First-principles data

Compound	Space group	Case	experiment	Functional	Remark	Result
AuSn intermetallic	Cmcm, orthorhombic	point defect Va(Au)[0], -1.5% biaxial strain in the (11-20) plane, 32-atom supercell	-	GGA-PBEsol	-	density of states N(E) averaged over approximately E_F ± 0.4 eV 0.372 states/eV per atom
Cd₂SSe	R3m, rhombohedral	(11-20) surface, 8.4 Å thick layer	-	HSE06@PBE	-	E_vac − E_VBM 6.43 eV
Ti2GaAl	Cmmm	neutral Al vacancy, under +0.75% of biaxial strain in the (100) plane ({100} on the underlying tetragonal axes), 32-atom cell, from the pure elements	-	PET-OMat-S (machine-learned potential)	-	E_f 2.36 eV
gamma-CuTi	P4/nmm, tetragonal	(001) surface, 17.5 Å thick layer	-	GGA-PBEsol	-	vacuum work function 4.25 eV
PdAu₃ intermetallic	-	(111)-oriented slab, film thickness ~9 Å	-	LDA (VWN)	doubtful	density of states N(E) averaged over approximately E_F ± 0.2 eV 0.404 states/eV per atom
rhombohedral Sb	R-3m	Si substituting for Sb, under +1.5% of biaxial strain in the (0001) plane, 1 in 32	-	GGA-PBE	doubtful: it includes the strain energy of another functional's geometry	energy of substitution 0.72 eV
titanium niobium oxide (TiNbO₄)	Pmn2₁, orthorhombic	-	-	SevenNet-l3i5 (machine-learned potential)	-	V/N 11.5 Å^3/atom
Ge2ZrTiO8	C222	-	-	GGA-PBEsol	-	highest Γ-point phonon frequency of the simulation cell 821.8 1/cm
SiO₂	Pna2₁, orthorhombic	(010) surface, 14.2 Å thick layer	SiO2 (amorphous): mean surface energy 0.259 J/m² (296 K, surface enthalpy, dried precipitated silica gel, heat of solution calorimetry)	r²SCAN	-	surface energy 2.16 J/m²
PtRuGeSi	P2₁, monoclinic	(001) surface, 9.9 Å thick layer	-	r²SCAN	-	mean nearest-neighbour (NN) spacing 2.372 Å; film thickness (nucleus to nucleus) 9.382 Å; closest atom–atom distance 2.292 Å
manganese chromium sulfide (MnCr₂S₄)	Fd-3m, cubic	point defect Cr(Mn)[0], calculated in a cell of 28 atoms	-	SCAN	-	net μ_spin per cell 4.999 Bohr magnetons; max. atomic spin moment m_s 4.163 Bohr magnetons
hcp Tl	-	(11-20) surface, 6.9 Å thick layer	-	GGA-PBE	doubtful	density of states N(E) averaged over approximately E_F ± 0.2 eV 0.439 states/eV per atom
SrAlSi	P-6m2	(11-20) surface, 4.2 Å film	-	r2SCAN+D4	doubtful: it includes the strain energy of another functional's geometry	surface energy 1.05 J/m²
Ta₂WRu intermetallic	P4/mmm, tetragonal	-	-	MACE-MPA-0 (machine-learned potential)	-	lowest optical-branch frequency at the BZ center (negative for an imaginary mode) 110.5 1/cm
BiSb₃Se₃Te₃	Cm, monoclinic	point defect Va(Sb)[0] (site 2 of 3), 30-atom cell, chemical potentials of the pure elements	-	rev-vdW-DF2	-	E_f 2.18 eV
GaAlBi₂ intermetallic	P3m1, trigonal	(11-20) surface, 6.7 Å thick layer	-	GGA-PBEsol	doubtful: the gap is so narrow that the bands may be crossed or inverted	computed bandgap 0.10 eV
KNa4Ba	P-6m2	-	-	PET-MAD-S 1.6 (machine-learned potential)	-	V/N 47.9 Å^3/atom
indium gallium antimonide (In₂GaSb₃)	P3m1, trigonal	-	-	GGA-PBEsol	-	Hill-averaged shear modulus G_H 22.61 GPa; Young's modulus E in the Hill approximation 58.12 GPa; elastic tensor component C11 78.12 GPa; elastic tensor component C12 29.78 GPa; elastic tensor component C13 25.96 GPa; elastic tensor component C33 86.40 GPa
zincblende BeS	-	(110) surface, 15.5 Å thick layer	-	WC	-	electron affinity (EA) 2.23 eV
ThNi intermetallic	Pnma, orthorhombic	point defect Cu(Ni) (site 2 of 2), 1 of 16 replaced	-	r²SCAN	-	energy of substitution 0.55 eV
zincblende CdTe	F-43m, cubic	(110) surface, 9.1 Å thick layer	ionisation energy 5.78 eV ((110) face)	LDA	-	E_vac − E_VBM 5.41 eV
KIF₄	Fmmm, orthorhombic	point defect S(I), 1 of 4 replaced	-	r²SCAN	-	net μ_spin per cell 1 Bohr magnetons; max. atomic spin moment m_s 0.428 Bohr magnetons
GeSi₂N₄	P2₁/m, monoclinic	(100) surface, 13.5 Å thick layer	-	PBEsol+D3(BJ)	-	electron affinity (EA) 5.69 eV
scheelite-type HfSiO4	I41/a	-	HfSiO4 (amorphous): band gap 6.0 eV	HSE06@PBE	-	computed bandgap 6.86 eV
Ti3Pd5	P4/mmm	(110) surface, 11.7 Å film	-	GGA-PBE	-	mean nearest-neighbour (NN) spacing 2.624 Å; film thickness (nucleus to nucleus) 9.259 Å; closest atom–atom distance 2.578 Å
beta-Si3N4	P63/m	Sn substituting for Si, 1 in 12	-	PET-OMat-S (machine-learned potential)	-	energy of substitution 4.26 eV
Ti4CN3	R-3m	B substituting for C, 1 in 4	-	r²SCAN	-	cell length a 3.019 Å; c-axis lattice parameter 29.66 Å; avg. dopant–NN distance (6 neighbors) 2.157 Å; ΔV/V (per-atom volumes) 0.702 %
hafnium selenide (HfSe₂)	P2₁/c, monoclinic	(001) surface, 9.9 Å thick layer	bulk HfSe2 (1T, P-3m1): smallest direct gap 2.02 eV (reflectivity)	RPBE	-	computed smallest direct gap 1.078 eV
orthorhombic AgCsCl₂	-	(001) surface, 11.6 Å thick layer	-	GGA-PBE	-	mean nearest-neighbour (NN) spacing 2.811 Å; film thickness (nucleus to nucleus) 9.225 Å; closest atom–atom distance 2.532 Å
VSnS4	P2/m	sheet, 3 layers	-	PBE+D3(BJ)	-	mean nearest-neighbour (NN) spacing 2.396 Å; vertical distance between the top and bottom atoms 13.88 Å; mean spacing of neighbouring layers 5.485 Å
titanium chromium carbide (TiCrC₂)	R-3m, rhombohedral	-	-	SevenNet-l3i5 (machine-learned potential)	-	V/N 9.2 Å^3/atom
NiCu intermetallic	-	(11-20)-oriented slab, roughly 7 Å in thickness, a {110} face of the cubic parent, outermost copper substituted with silver	-	r²SCAN	-	magnetization M 0.24 Bohr magnetons per atom